Simulation summary

Task: estimate the PBEsol+D3(BJ) result for ordered In0.5Ga0.5S (space group Ima2, orthorhombic).
Answer: calculated band-gap energy 0.77 eV

Task: estimate the GGA-PBEsol result for La3SbAs2 (space group Immm).
Answer: Debye temperature from elastic constants 258.9 K

Task: estimate the r2SCAN+SOC result for PbRh4La4Si3 (space group I4mm, tetragonal) (lattice parameters set to Y4Rh4PbSi3 values).
Answer: D(E) averaged from about 0.4 eV below to about 0.4 eV above EF 0.759 states/eV per atom

Task: estimate the HSE result for BeZn2STe2 (space group P63mc) (+3% biaxial strain in the (11-20) plane).
Answer: unit cell dimension a 4.127 angstrom, cell parameter along the c axis 20.59 angstrom, ρ 4.783 g/cm³, average distance from each atom to its closest neighbor 2.403 angstrom, shortest Te–X distance (X in the first shell) 2.499 angstrom and longest Te bond length in the first coordination shell 2.713 angstrom

Task: estimate the optPBE-vdW result for BaAuNaTeSe (space group P2, monoclinic).
Answer: bulk modulus B 26 GPa

Task: estimate the r²SCAN result for PtGe2 (platinum digermanide) (space group Pnnm, orthorhombic) ((001) biaxial strain, ε∥ = +2%, ε⊥ = 0) (remark: without LO-TO splitting).
Answer: maximum zone-center phonon frequency (no LO-TO splitting) 233 1/cm

Task: estimate the GGA-PBEsol result for Ge3Sn2C3 (space group Fmm2, orthorhombic) (remark: without LO-TO splitting).
Answer: maximum zone-center phonon frequency (no LO-TO splitting) 612 1/cm

Task: estimate the GGA-PBEsol result for SrAgSeCl (space group P4/nmm) (on the lattice of SrAgTeCl) (remark: without LO-TO splitting).
Answer: maximum zone-center phonon frequency (no LO-TO splitting) 225 1/cm

Measurements on HfO2 (P21/c) find a volume of 11.53 Å³/atom (diffraction).
Task: estimate the LDA result for t-hafnia.
Answer: volume 10.6 Å3/atom

Task: estimate the MACE-MPA-0 (machine-learned potential) result for ZnV2O6 (zinc metavanadate) (space group Amm2, orthorhombic).
Answer: shear modulus (VRH average) 19.19 GPa, aggregate Young's modulus Y (VRH) 52.21 GPa, νH 0.361, longitudinal sound velocity vl (polycrystalline) 5.357 km/s, polycrystalline transverse sound velocity 2.501 km/s and Debye temperature from elastic constants 333.9 K

Task: estimate the r²SCAN result for TaLuN2 (space group P63/mmc, hexagonal) (remark: without LO-TO splitting).
Answer: maximum zone-center phonon frequency (no LO-TO splitting) 678 1/cm

Experimentally, MgWO4 (P2/c) has an optical gap of 4.17 eV (at an unstated temperature, by ultraviolet–visible spectroscopy, on a sample made by solid-state reaction).
Q: What does HSE give for wolframite-type magnesium tungstate (space group P2/c, monoclinic)?
A: The calculated band-gap energy is 4.95 eV.